Calculated properties

Pb2HfZrO6 (R3, #146)
functional: DFT-r2SCAN
enthalpy of formation: -2.70 eV/atom

MnCo (Pm-3m, #221)
functional: DFT-PBEsol
remark: without LO-TO splitting
highest optical phonon frequency at Γ: 276 cm⁻¹

La4NiAl3 (Pmm2, #25)
functional: DFT-r2SCAN
remark: without LO-TO splitting
highest optical phonon frequency at Γ: 333 cm⁻¹

Ca6ZrSe8 (Fm-3m, #225)
functional: r2SCAN+D3(BJ)-ATM
effective mass of electrons: 0.68 m_0

SrTi2N3 (Immm, #71)
functional: r2SCAN+SOC
mean density of states in a window of roughly ±0.2 eV centred on E_F: 0.351 states/eV per atom

lanthanum scandium oxide (P-6m2, #187)
functional: DFT-r2SCAN
directional harmonic mean hole mass ⟨1/m_h*⟩⁻¹: 1.550 m_0

Sc8CuRuRh2 (I4/mmm, #139)
functional: DFT-PBEsol
single-crystal elastic constant C33: 70.11 GPa
single-crystal elastic constant C44: 45.12 GPa
Poisson's ratio from the Hill-averaged bulk and shear moduli: 0.349
speed of sound (longitudinal, polycrystalline): 4.582 km/s
transverse elastic wave velocity in the polycrystal: 2.206 km/s
Debye temperature Θ_D from the average sound velocity: 275.7 K

cadmium carbodiimide (I-42d, #122), biaxially strained by -1.5% in the (100) plane
functional: DFT-r2SCAN
volume per atom: 16.7 Å³/atom
measured: unstrained CdCN2 (R-3m): volume 13.10 Å³/atom (diffraction)

ZrGeSb (P4/nmm)
functional: DFT-HSE06
mean density of states in a window of roughly ±0.2 eV centred on E_F: 0.287 states/eV per atom

TiMoS3Te (P3m1, #156)
functional: r2SCAN+rVV10
lowest zone-centre optic mode frequency (negative when imaginary): 30.80 cm⁻¹

BePd2 (I4/mmm, #139)
functional: DFT-PBEsol
mean density of states in a window of roughly ±0.2 eV centred on E_F: 0.330 states/eV per atom
average Fermi velocity: 7.957 10⁵ m/s
direction-averaged Drude plasma frequency: 7.036 eV
ab-plane unscreened plasma frequency: 7.347 eV
unscreened plasma frequency along c: 6.369 eV
orientationally averaged ρλ figure of merit: 8.599 10⁻¹⁶ Ω m²

perovskite potassium metatantalate, +2% strain along the [111] axis, no transverse cell relaxation
functional: v2-sregTM
computed direct gap E_g,dir: 2.839 eV
measured: unstrained KTaO3 (Pm-3m): smallest direct gap 4.15 eV (295 K, spectroscopic ellipsometry)

InSn2Te3 (C2/m, #12)
functional: HISS+SOC
computed bandgap energy: 0.00 eV

Al5PAs4 (I-4, #82)
functional: evGW0@PBEsol
computed bandgap energy: 2.03 eV

La2PdSi3 (Pmm2, #25)
functional: PET-MAD-S 1.6 (machine-learned potential)
G_H: 38.94 GPa
aggregate Young's modulus Y (VRH): 99.57 GPa
Poisson's ratio from the Hill-averaged bulk and shear moduli: 0.278
speed of sound (longitudinal, polycrystalline): 4.643 km/s
transverse elastic wave velocity in the polycrystal: 2.573 km/s
Debye temperature Θ_D from the average sound velocity: 304.4 K

LiCd2AlO4 (I-42m, #121)
functional: AM05
volume per atom: 13.2 Å³/atom

Na3In2GaO6 (P-31m, #162), ε_[0001] = +1%, uniaxial
functional: DFT-r2SCAN
remark: without LO-TO splitting
highest optical phonon frequency at Γ: 527 cm⁻¹

Sn2Cd2ZnTe5 (R3m, #160)
functional: DFT-HSE06
enthalpy of formation: -0.33 eV/atom

Zr6PtSb2 (P-62m, #189), biaxially strained by +3.6% in the (11-20) plane
functional: DFT-PBEsol
mean density of states in a window of roughly ±0.2 eV centred on E_F: 0.794 states/eV per atom
energy relative to the unstrained structure: 32.83 meV/atom
direction-averaged in-plane stress σ_ip (positive for tension): 6.450 GPa

copper(I) dicyanamide (Cmcm, #63)
functional: DFT (LDA)
remark: doubtful: it relaxed to a cell whose proportions differ from the given one's by over 8%; without LO-TO splitting
highest optical phonon frequency at Γ: 2378 cm⁻¹
measured: highest zone-centre phonon 2294 cm⁻¹ (powder, Raman and infrared spectroscopy)

In3GaSe2S2 (R3m, #160), pressurized to 4.5 GPa
functional: HSE06+D3(BJ)
computed direct gap E_g,dir: 1.694 eV

WPtHg (P4/nmm, #129)
functional: DFT-PBEsol
mean density of states in a window of roughly ±0.2 eV centred on E_F: 0.470 states/eV per atom

LaHfBiO6 (P312)
functional: DFT (LDA)
computed bandgap energy: 2.03 eV

RbGaGeBr2Cl4 (C2, #5)
functional: SCAN+rVV10
volume per atom: 30.5 Å³/atom